First-principles data

evGW0@r2SCAN gives cubic AlCr (space group Fd-3m) (biaxial ε∥ = +3%, (110) plane) a calculated VBM–CBM gap of 0.66 eV.
vdW-DF2 predicts that triclinic C46H26Br6N8O12 (space group P-1) has a calculated VBM–CBM gap of 1.26 eV.
HSE06 predicts that trigonal Fe2Pt (space group P-3m1) (under 10 GPa) has a calculated VBM–CBM gap of 0.00 eV.
HSE06 gives monoclinic AgCNS (+3% [100] uniaxial strain) a calculated VBM–CBM gap of 3.53 eV. Experiment gives AgCNS (C2/c) a band gap of 3.4 eV (powder, nanostructure, diffuse reflectance).
HSE06+D3 gives monoclinic C4O2Se4 (space group P21/c) (biaxial ε∥ = +0.75%, (010) plane) a calculated VBM–CBM gap of 3.52 eV.
SCAN predicts that NbMoCu3Al3 (space group Pmm2) has a calculated VBM–CBM gap of 0.00 eV.
N12-SX predicts that rhombohedral Ga2Hg2S3Se (space group R3m) has a calculated VBM–CBM gap of 0.50 eV.
AM05 predicts that delta-AuSn (space group P63/mmc) (+0.75% uniaxial strain along [0001]) has a calculated VBM–CBM gap of 0.00 eV. Experiment gives unstrained AuSn (B8_1, P63/mmc) a band gap of 0 eV (a metal, no gap).